Compound & Symmetry & Case & Theory & Result & observed \\
\hline
GaZr₄P & P4/mcc, #124 & (102) face & r2SCAN+rVV10 & electron work function 3.5 eV & - \\
Ba₂SrB₂O₆ & C2/m, #12 & - & r2SCAN & ρ_calc 4.93 g/cc; signed distance to the hull of all other phases (positive above) -2 meV/atom; cohesive energy E_c 6.26 eV/atom & - \\
cubic double perovskite MoCaBa₂O₆ & - & (110) face & r2SCAN+rVV10 & specific surface energy 1.2 J/m^2 & - \\
KPdGa2Ge & C2221 & - & r2SCAN+rVV10 & net magnetic moment μ 0.0 μB per atom & - \\
Zr2Al4C5 & R-3m & interstitial F & r2SCAN & ΔM_tot of the cell on adding one F atom 0.00 Bohr magnetons & - \\
wolframite-type MoMnO₄ & - & - & r2SCANh & net magnetic moment μ 0.0 μB per atom & - \\
WIn₇Mg₁₆Cu₈Se₃₂ & P1, #1 & - & r2SCAN+rVV10 & volume 25 Å^3/atom & - \\
Ti2WPd & Fm-3m & - & PBEsol & bulk modulus B_0 197 GPa & - \\
L12 TiPd3 & Pm-3m & - & r2SCAN & volume 15 Å^3/atom & volume 13.94 Å³/atom (diffraction) \\
Ba2Ni3N2 & Aea2 & (010) surface, no spin & r2SCAN & specific surface energy 0.7 J/m^2 & - \\
ordered CdSe₀.₈S₀.₂ & Imm2, #44 & - & DD-r2SCANH with spin-orbit coupling & E_g^dir − E_g (DD-r2SCANH) 0.00 eV & - \\
Sn₂CaO₃ & Pnma, #62 & (101) face & r2SCAN & specific surface energy 0.6 J/m^2 & - \\
Nb₆CsTe₈ & P-3, #147 & (10-10) face & the study of adsorption in HSE06 (starting from r2SCAN+rVV10's structures) & HSE06 adsorption energy of CO -2.34 eV & - \\
HfGe₂O₆ & C2/c, #15 & - & the study of doping limits (r2SCAN, against HSE06's band edges) & n-type doping limit below the CBM 0.94 eV & - \\
FeMnY₂O₆ & P2₁/c, #14 & - & HSE06 & calculated bandgap 1.7 eV & - \\
Sc₂ZnO₄ spinel & - & - & r2SCAN & net magnetic moment μ 0.0 μB per atom & - \\